Computed values

At the r2SCAN+rVV10 level, SnWO5 [I4mm] (remark: doubtful: it includes the strain energy of another functional's geometry) shows a formation energy of -1.86 eV/atom.
At the GGA-PBEsol level, monoclinic Al₃Ga₂NP₄ [Cm] (ε_biax = -1% in the (100) plane) shows a mean electron effective mass of 0.43 m_e.
According to r2SCAN+D3(BJ), monoclinic In₄P₃As [Cm] has a formation energy of -0.36 eV/atom.
At the GGA-PBE level, trigonal hafnium molybdenum nitride HfMoN₂ [P-3m1] ((11-20) biaxial strain, ε_∥ = +1.6%, ε_⊥ = 0) shows a theoretical band gap of 0.00 eV.
At the RPBE level, an ultrathin sheet of Ga₂SeTe₂ shows a density of states within about 0.2 eV of the Fermi level of 0.400 states/eV per atom.
At the optB86b-vdW level, rhombohedral mercury zinc selenide HgZnSe₂ [R3m] (ε_biax = +2% in the (0001) plane) (remark: without LO-TO splitting) shows a highest zone-center phonon frequency of 200 cm-1.
According to GGA-PBEsol, tetragonal RuNiAgAl₂ intermetallic [I4mm] has a theoretical band gap of 0.00 eV.
According to r²SCAN, rhombohedral cobalt trifluoride (CoF₃) [R-3c] has a volume of 11.6 Å³/atom. Experimentally, it has a volume of 12.09 Å³/atom (diffraction).
At the GGA-PBE level, Sc4ZnPb [P-6m2] shows a theoretical band gap of 0.00 eV.
According to PET-OMAD-S (machine-learned potential), monoclinic GeSi₃ [C2/m] has a volume of 20.6 Å³/atom.
At the GGA-PBE level, pyrochlore yttrium hafnate [Fd-3m] (uniaxial strain ∥ [001]: +1%) shows an energy relative to the unstrained cell of 1.015 meV/atom and a uniaxial stress, positive in tension of 2.592 GPa.
At the GGA-PBEsol level, InScN2 [R3m] (on the lattice of InAlN2) shows a mean distance to the nearest neighbour of 2.013 Å and a mean distance from the Sc site to its 4 nearest neighbours of 2.003 Å.
At the r²SCAN level, Si3GePb2 [F222] shows a density of 7.202 g/cm³, a mean distance to the nearest neighbour of 2.691 Å, a lattice constant a of 3.129 Å, a lattice constant b of 7.118 Å, a lattice constant c of 23.66 Å and a mean distance from the Pb site to its 6 nearest neighbours of 3.013 Å.
At the GGA-PBE level, tetragonal zirconium titanate (ZrTiO₄) [I-4m2] (ε_biax = +1% in the (001) plane) shows a volume of 13.2 Å³/atom.
According to HSE06@PBE, Ga7Te10 [R32] (at 2 GPa) has a theoretical band gap of 1.57 eV.
According to PBE+U, cubic potassium zinc fluoride has a volume of 13.5 Å³/atom. When it is measured, the volume is 13.29 Å³/atom (diffraction).
At the r²SCAN level, monoclinic magnesium mercury sulfide MgHg₃S₄ [Pm] shows a hole mass (harmonic mean over directions) of 0.226 m_e.
According to WC, cubic iron nickel selenide FeNi₂Se₄ [Fd-3m] has a density of states within about 0.4 eV of the Fermi level of 0.608 states/eV per atom.
At the GGA-PBE level, an ultrathin sheet of lead iodide (PbI₂) shows a mean in-plane Young's modulus of the sheet of 13.35 N/m.
At the revTPSS level, tetragonal tin disulfide (SnS₂) [I-42d] (remark: doubtful: it relaxed to a cell whose proportions differ from the given one's by over 8%) shows a hole mass (harmonic mean over directions) of 0.700 m_e.
At the r²SCAN level, monoclinic copper indium gallium oxide Cu₂InGaO₄ [C2/m] (pressurized to 5 GPa) shows a volume of 11.9 Å³/atom.
According to GGA-PBEsol, rutile TiO2 [P42/mnm] (+2.4% biaxial strain in the (001) plane) (remark: without LO-TO splitting) has a highest zone-center phonon frequency of 752 cm-1. Measurements on unstrained TiO2 (rutile, P42/mnm) find a highest zone-centre phonon of 826 cm⁻¹ (Raman-active B2g mode).
According to GGA-PBE, tetragonal SnHf₂SiO₈ [I-4m2] has an elastic constant C13 of 134.0 GPa, an elastic constant C33 of 414.9 GPa, an elastic constant C44 of 52.77 GPa, a Poisson's ratio (Hill average) of 0.359, a longitudinal speed of sound in a polycrystal of 6.225 km/s and a transverse speed of sound in a polycrystal of 2.922 km/s.
At the GGA-PBE level, rhombohedral gallium aluminum phosphide Ga₆AlP₇ [R3m] (uniaxial strain ∥ [11-20]: +3%, transverse dimensions constant) shows a mean distance to the nearest neighbour of 2.394 Å, a shortest distance from Al to its first shell of neighbours of 2.391 Å and a longest distance from Al to its first shell of neighbours of 2.416 Å.
According to PET-MAD-S 1.6 (machine-learned potential), monoclinic calcium ruthenium sulfide Ca₃Ru₂S₇ [C2/m] (pressurized to 1 GPa) has a volume of 20.5 Å³/atom.
At the GGA-PBE level, hexagonal indium nitride shows a lowest optical phonon at the zone centre (negative if imaginary) of 83.70 cm⁻¹.
According to GGA-PBE, Au [Fm-3m] has a volume of 17.9 Å³/atom. As measured, it has a volume of 16.88 Å³/atom (293 K, diffraction).
According to rigid-ion Morse (force field), MgZn3O4 [Cm] has a volume of 11.7 Å³/atom.
According to GGA-PBEsol, orthorhombic lithium chromate (Li₂CrO₄) [Cmcm] (remark: doubtful) has a mean electron effective mass of 2.08 m_e.
According to PET-OMat-S (machine-learned potential), NaLiC2 [C2/c] has a lowest optical phonon at the zone centre (negative if imaginary) of 83.92 cm⁻¹.
At the GGA-PBE level, orthorhombic InLiOTe [Pmm2] ((001) biaxial strain, ε_∥ = +1.6%, ε_⊥ = 0) shows a density of states within about 0.2 eV of the Fermi level of 0.233 states/eV per atom and a mean Fermi velocity of 4.359 10⁵ m/s.
At the GGA-PBE level, cubic Li₂PtGa intermetallic [F-43m] shows a lowest optical phonon at the zone centre (negative if imaginary) of 143.5 cm⁻¹.